First-principles data

[MACE-MPA-0+D3(BJ) (machine-learned potential)] Fe3Hf2As2 (No. 160): volume = 14.0 Å3/atom
[EAM (force field)] ω-Ta: volume = 17.4 Å3/atom [measured: Ta (P-421m): volume 18.41 Å³/atom (diffraction)]
[r²SCAN] SnCoCuAg (No. 47): volume = 14.8 Å3/atom
[SevenNet-0 (machine-learned potential)] NiRh2ScC (No. 123): volume = 13.2 Å3/atom
[PBEsol] L21 AlFeCo2: volume = 11.1 Å3/atom
[MS0] NbTaK2O6 (No. 160), SL with (m, n) = (1, 1): volume = 13.0 Å3/atom
[PBEsol] Cu5RhMoTa (No. 8), SL with (m, n) = (2, 2): volume = 13.0 Å3/atom
[r²SCAN] Sc3Zr (P21/m): volume = 24.5 Å3/atom